Calculated properties

CO2 (Pnma), at 4 GPa by HSE06+D3 → mean atomic volume 11.9 Å³ per atom [experiment: CO2 (Pa-3) at ambient pressure: volume 14.82 Å³/atom (150 K, diffraction)]